| formula | space group | case | method | result | lab value |
|---|---|---|---|---|---|
| Ga₆N₃PAs₂ | P31m, No. 157 | - | PET-OMAD-S (machine-learned potential) | min. optical phonon freq. at Γ (imag. as negative) 76.35 1/cm | - |
| Ga₂In₃As₂Sb₃ | R3m, No. 160 | - | r2SCAN | cell length a 4.391 Å; lattice parameter c 53.86 Å; volumetric mass density 5.535 g/cm³; ⟨dNN⟩ 2.619 Å | - |
| 8H-silicon carbide | - | +3% uniaxial deformation along [11̄00], cell otherwise fixed | LDA | elastic strain energy 13.08 meV per atom; axial stress under uniaxial loading (tensile positive) 14.42 GPa | - |
| AgMgCsSe₂ | Cmme, No. 67 | - | mBJ | calculated energy band gap 2.90 eV | - |
| Ni₅AgPtFe | P4/mmm, No. 123 | - | PBEsol | B0 211 GPa | - |
| InPdPt | C2/m, No. 12 | - | PBEsol | cell volume per atom 16.3 A^3/atom | - |
| Al₂Mo₃W₃ | R32, No. 155 | - | PET-OMAD-S (machine-learned potential) | VRH shear modulus G 131.4 GPa; isotropic Young's modulus in the Voigt–Reuss–Hill (VRH) scheme 332.9 GPa; C11 404.7 GPa; C12 144.2 GPa; C13 162.9 GPa; C33 385.9 GPa | - |
| Cd3Zn2Se2Te3 | Imm2 | - | r2SCAN | cell volume per atom 29.8 A^3/atom | - |
| CdMgC₂N₄ | R3̄m, No. 166 | (1+1) SL | PBEsol | B0 99 GPa | - |
| TiWInC | P-6m2 | - | LDA | formation energy per atom -0.43 eV per atom | - |
| NiRuW₂ | Pmm2, No. 25 | - | r2SCAN | N(E) within ~0.2 eV of EF 0.873 states/eV per atom; Fermi-surface average of vF 3.631 10⁵ m/s | - |
| PdIrO₄ | Cmmm, No. 65 | (001)-plane biaxial strain: +0.75% | LDA+SOC | magnetization M 0.00 μB per atom | - |
| zinc metastannate | Pnma, No. 62 | - | r2SCAN+D3(BJ) | calculated energy band gap 2.03 eV | ZnSnO3 (phase not stated): band gap 3.5 eV (1e+20 carriers per cm³) |
| MgRbSbI₆ | P312, No. 149 | - | r2SCAN+D3(BJ)-ATM | electron effective mass m* 1.09 mₑ | - |
| NiSrSi₃ | Fmm2, No. 42 | - | LDA (VWN) | calculated energy band gap 0.00 eV | - |
| beta-MoB | Cmcm | +3.6% biaxial strain in the (100) plane | HSE06 | min. optical phonon freq. at Γ (imag. as negative) 179.5 1/cm | - |
| PtO2 | P63mc | +1% biaxial strain in the (0001) plane | B3LYP | calculated energy band gap 3.08 eV | PtO2 (P-3m1): band gap 1.8 eV (nanostructure, quoted from Jin et al.) |
| Al₄PAs₃ | Pm, No. 6 | - | HSE06 | calculated energy band gap 2.36 eV | - |
| LuAuTe2 | R-3m | on the lattice of ScAuTe2 | HSE06 | calculated energy band gap 1.23 eV | - |
| ZnPdHf₄ | Cmmm, No. 65 | - | MACE-MPA-0 (machine-learned potential) | B0 125 GPa | - |
| Ti₅ZrC₆ | P3̄m1, No. 164 | - | PBEsol | N(E) within ~0.4 eV of EF 0.164 states/eV per atom | - |
| AuZn₂Y₂Ca | I4mm, No. 107 | - | MACE-MPA-0 (machine-learned potential) | min. optical phonon freq. at Γ (imag. as negative) 31.09 1/cm | - |
| Cs2Al2As2S | C2/m | - | PBEsol | min. optical phonon freq. at Γ (imag. as negative) 46.45 1/cm; average electronic part of the relative permittivity 6.405; n_avg (long-wavelength limit, mean over directions) 2.531 | - |
| HgCsBrI₂ | P2₁/m, No. 11 | - | optB88-vdW | cell volume per atom 44.0 A^3/atom | - |